At the DFT (r2SCAN) level, Al2AuCa in Cmcm shows a calculated density of 6.02 g/cm3, an energy above the convex hull of competing phases of -1 meV/atom and an electronic density of states at the Fermi level N(EF) of 0.30 per eV per atom. According to DFT (r2SCAN), Be2Rh3Ge in P-3m1 has a magnetic moment per atom of 0.00 μB per atom. At the DFT (r2SCAN) level, TiN: the TiN(001) surface with 1 O, 1 Si, 2 Ti and 2 H added, and 1 N removed, structure 3c1cf8 shows an energy relative to the starting structure of -3.05 eV. At the VASP (PBEsol) level, ZnTe incorporating 10% CdTe and 10^20 phosphorus atoms per cm³, grown at 650 °C with anion share 0 under a hydrogen pressure of 10^−1 bar and subsequently heat-treated at 400 °C shows a log₁₀ of the valence-band hole concentration in cm⁻³ of 20.00, an EA − EV of 0.0452 eV, a log₁₀ of the concentration of compensating charges in cm⁻³ of 15.22 and a supersaturation (μ − μ_sat) of 0.0415 eV. At the DFT (r2SCAN) level, TlVO5Se in Pna21 shows a magnetic moment per atom of 0.00 μB per atom. At the DFT (r2SCAN) level, PbNi4Tb in F-43m shows a calculated density of 11.31 g/cm3, an energy above the convex hull of competing phases of 73 meV/atom and an electronic density of states at the Fermi level N(EF) of 0.84 per eV per atom. At the DFT (PBE) level, Al2Ba in Fd-3m shows a calculated density of 4.13 g/cm3, an energy above the convex hull of competing phases of 36 meV/atom, an E_coh of 3.14 eV atom⁻¹ and an electronic density of states at the Fermi level N(EF) of 0.59 per eV per atom. At the DFT (r2SCAN) level, Cu: the Cu(111) surface with 1 Cl, 2 Cu and 1 S added, structure 7a96c7 shows an energy relative to the starting structure of -0.69 eV. At the DFT (LDA) level, delafossite-type CuNdO2 (compare: mixture) (remark: 4f levels left out) shows a LDA equilibrium volume of 16.47 Å³/atom and an E_form calculated within the LDA of -2.429 eV atom⁻¹. As measured, it has a volume of 16.99 Å³/atom (diffraction). At the VASP (PBEsol) level, a crystal of Cu2O with lithium doping of 10^18 per cm³, thermally annealed at 400 °C following 1100 °C growth at anion share 0 under hydrogen at 10^−2 bar (remark: hydrogen from H2 or its compound with the anion, whichever gives it the lower chemical potential) shows an EA − EV of 0.145 eV and a log10 of the solubility limit in cm⁻³ of 21.45. According to our DFT code (r²SCAN), Nb-doped WSe2 (10^20.55 cm⁻³) grown at 1100 °C with an anion share of 0.85 (remark: an upper limit) has a log₁₀ of the concentration of compensating charges in cm⁻³ of 12. At the VASP (HSE06 on PBE+U geometries) level, the Ca dopant in Al12Ga24N36 shows a defect level (VBM = 0) of 0.9120 eV, a log₁₀ of the hole capture rate constant of -6.21 cm³/s, a deep-level transient spectroscopy (DLTS) peak temperature of 402 K and a radiative capture coefficient Cn of 0.164 10⁻¹³ cm³/s. According to hybrid DFT (HSE06), BaSr2S3 in I4/mmm has a computed minimum direct band gap of 3.39 eV. At the r²SCAN+rVV10 level, Li3P in Fm-3m shows a computed electronic band gap of 1.92 eV. According to DFT (r2SCAN), GaVCo2 in Fm-3m has a magnetic moment per atom of 0.50 μB per atom. In experiments on it, the saturation moment per atom is 0.4825 μB (L2_1 cubic full Heusler, 0 K, vibrating sample magnetometry). At the DFT code (r²SCAN) level, GaAs, doped with 10^20 cm⁻³ Zn, grown at 900 °C with anion share 0.7 shows a log₁₀ of the valence-band hole concentration in cm⁻³ of 20.00, an EA − EV of 0.0222 eV, a log10 of the solubility limit in cm⁻³ of 20.75 and a supersaturation (μ − μ_sat) of -0.463 eV. At the DFT code (PBEsol) level, SiO2: α-quartz with 1 B, 2 O and 1 H added, structure 81e25e shows an energy relative to the starting structure of -13.63 eV. At the DFT (r2SCAN) level, Tb2Ni2B2C2H in Pm (no spin) (remark: 4f levels left out) shows a computed electronic band gap of 0.00 eV. At the r²SCAN+rVV10 level, rhombohedral CsGeCl3 in R3m shows an atomic volume of 30.8 Å³/atom. According to RPBE, the (001) surface of HfSiAs in P4/nmm has a RPBE energy barrier for dissociative chemisorption of H2O(g) of 0.96 eV, an ETS for H2O dissociation in RPBE of 0.96 eV and an E_ads(dissociated H2O, adjacent fragments, RPBE) of 0.58 eV. According to DFT (r2SCAN), In2NiLa in Cmcm has an E_f of -0.52 eV atom⁻¹. According to Quantum ESPRESSO (B86bPBE-XDM), SiF2BrI has an E_latt of 39.5 kJ/mol, a molar volume V/n of 81.5 cm³/mol and a calculated density of 3.35 g/cm3. According to DFT (PBEsol), LiPdH in P4/mmm has a magnetic moment per atom of 0.00 μB per atom. At the DFT (PBE) level, γ′-Ni3Al in Pm-3m (no spin) shows an E_f of -0.43 eV atom⁻¹. Measurements on Ni3Al (Pm-3m) find a formation enthalpy of -150.8 kJ/mol (298 K). At the r²SCAN+rVV10 level, MgO2H2(0001) in R-3m shows an IP of 4.69 eV. According to DFT (r2SCAN), TaRbO3 in P4mm has an atomic volume of 16.2 Å³/atom. Experimentally, TaRbO3 (C2/m) has a volume of 16.53 Å³/atom (diffraction). At the hybrid DFT (HSE06) level, hexagonal K3Sb shows a computed minimum direct band gap of 0.98 eV. In experiments on it, the band gap is 1.1 eV (hexagonal, Na3As type, n-type). At the r²SCAN+rVV10, against HSE06's band edges level, hydrogen in an interstitial position in PdCs2F6 in Fm-3m shows a donor level of interstitial hydrogen below the conduction-band minimum of 2.34 eV, an acceptor ionization energy of 3.57 eV and a depth ΔE of the deepest defect level from the closer of Ec and Ev of 2.17 eV. At the DFT (r2SCAN) level, SiC: 4H-SiC with 2 C and 3 O added, in charge state −1, structure 5bd6dd shows an energy relative to the starting structure of -5.68 eV. At the r²SCAN+rVV10 level, BaSc2Se4 in Pnma shows a calculated density of 5.03 g/cm3, an energy above the convex hull of competing phases of -48 meV/atom and an E_coh of 5.21 eV atom⁻¹. At the DFT (r2SCAN) level, LaNaO2 in R-3m shows a magnetic moment per atom of 0.00 μB per atom. According to DD-r²SCANH with spin-orbit coupling, corundum-type Nb2Mg4O9 has a computed electronic band gap of 6.46 eV.